crystal; symmetry; case; theory; volume [Å³/atom]; measured
MgGa2GeO6; No. 15; -; r²SCAN; 10; -
Zr2SiSe6; P21/c; -; r²SCAN+rVV10; 26; -
ScRhCu2; No. 10; -; r²SCAN; 14; -
InMo3N5; No. 25; -; r²SCAN; 11; -
ZrV2O4; Fd-3m; -; r²SCAN+U; 12; -
Co2Al9; No. 14; -; r²SCAN; 15; -
BaSrCu2S3; P21; -; r²SCAN; 22; -
ZnGaPO; No. 143; -; r²SCAN+rVV10; 16; -
Mn8AsSe7; No. 187; -; GGA-PBEsol; 17; -
Cs7(CN)Br6; No. 1; -; r²SCAN; 38; -
SrGaS3; No. 61; -; r²SCAN; 24; -
BaInNb2N5; No. 33; -; r²SCAN; 18; -
ScMn2Si; No. 5; -; r²SCAN; 15; -
LaMg2AsS5; No. 2; -; r²SCAN+rVV10; 21; -
Sc4MoN4; P4/nmm; -; r²SCAN; 12; -
Na2CBr; No. 71; -; r²SCAN; 23; -
Nb4Ge3; C2/c; -; r²SCAN; 17; -
tin ditelluride (SnTe2); No. 164; nonmagnetic calculation; r²SCAN+rVV10; 32; -
Na5GeP3; No. 14; -; HSE; 22; -
K2Cd2OTe2; No. 139; -; GGA-PBEsol; 26; -
xenon dibromide (XeBr2); No. 139; -; r²SCAN+rVV10; 45; -
Si2Bi2Se; Cm; -; r²SCAN+rVV10; 29; -
Zr2Mn5Sn3; No. 99; -; r²SCAN; 19; -
BN; Pmc21; -; r²SCAN; 8; BN (F-43m): volume 5.91 Å³/atom (diffraction)